First-principles data

| compound | space group | system | functional | remark | result | measured |
|---|---|---|---|---|---|---|
| orthorhombic GeSi3 | Cmcm | - | SCAN+rVV10 | - | volume per atom 20.4 Å3/atom | - |
| cubic V6AgNi | Pm-3 | - | HSE | without LO-TO splitting | highest Γ-point phonon frequency 295 cm⁻¹ | - |
| monoclinic In2Te | C2/m | -3% (001) biaxial strain | LDA | doubtful | energy relative to the unstrained structure 15.57 meV atom⁻¹; average of the two in-plane principal stresses (tension taken as positive) -2.381 GPa | - |
| Cu2O3 | Fdd2 | - | GGA-PBEsol | without LO-TO splitting | highest Γ-point phonon frequency 625 cm⁻¹ | - |
| NbO-type WN | - | - | HSE | - | calculated bandgap energy 0.00 eV | - |
| trigonal LaAu2AgZn2 | P-3m1 | - | r²SCAN | - | volume per atom 20.1 Å3/atom | - |
| orthorhombic TaTi2MoCo2 | Fmm2 | - | SevenNet-l3i5 (machine-learned potential) | - | volume per atom 14.6 Å3/atom | - |
| monoclinic TiRh2Al3 | Pm | - | PET-MAD-S 1.6 (machine-learned potential) | - | polycrystalline shear modulus in the Voigt-Reuss-Hill approximation 60.32 GPa; Hill Young's modulus E_H 158.3 GPa; Poisson's ratio (Hill) 0.313; polycrystalline longitudinal sound velocity 5.915 km/s; polycrystalline shear wave velocity 3.089 km/s; Θ_D (elastic) 420.5 K | - |
| MoRuIrO6 | P3m1 | +1% biaxial strain in the (0001) plane, other dimensions held | HSE12s | - | calculated bandgap energy 0.00 eV | - |
| SrCaZnAs2 | Cmc21 | -0.8% biaxial strain in the (100) plane | OFR2 | - | calculated direct band gap 0.946 eV | - |
| tetragonal NbCo2Cu | P4/mmm | - | PBEsol+SOC | - | calculated bandgap energy 0.00 eV | - |
| tetragonal NaLiSrSiO4 | I-4 | - | HISS | - | calculated bandgap energy 7.47 eV | - |
| monoclinic C2Cl4S2 | P21/c | under 1.5 GPa | r2SCAN+D3(BJ) | - | maximum first-shell bond length around sulfur 1.819 Å; relative change in volume ΔV/V_0 -9.763 % | - |
| cubic K | Im-3m | -1% (001) biaxial strain | r²SCAN | - | resistivity–mean free path product in the basal plane 22.84 10⁻¹⁶ Ω m²; product of resistivity and electron mean free path along the c direction 22.89 10⁻¹⁶ Ω m²; energy relative to the unstrained structure 0.177 meV atom⁻¹; average of the two in-plane principal stresses (tension taken as positive) -0.029 GPa | - |
| cubic PbO | P213 | at the lattice parameters of SnO | vdW-DF-cx | doubtful: this method may have relaxed the cell to another structure than the given one | calculated direct band gap 1.260 eV | unstrained PbO (P4/nmm): smallest direct gap = 2.84 eV (300 K, optical absorption) |
| tetragonal ZrCu5Ga | P4/mmm | - | HSE | doubtful: it relaxed to a cell whose proportions differ from the given one's by over 8% | average DOS within approximately ±0.2 eV of the Fermi level 0.255 states/eV per atom | - |